C7H3O2N2Cl (P-1): calculated and measured properties

Volume. Calculations give 12.67 Å³/atom with HSE06+D3, 12.08 Å³/atom with rVV10, 12.46 Å³/atom with PET-MAD-S 1.6+D3(BJ) (machine-learned potential), 12.16 Å³/atom with r2SCAN+D3(BJ), 11.95 Å³/atom with r2SCAN+rVV10 and 12.28 Å³/atom with r2SCAN+D3(BJ)-ATM. Experiment gives 12.91 Å³/atom (294 K, diffraction).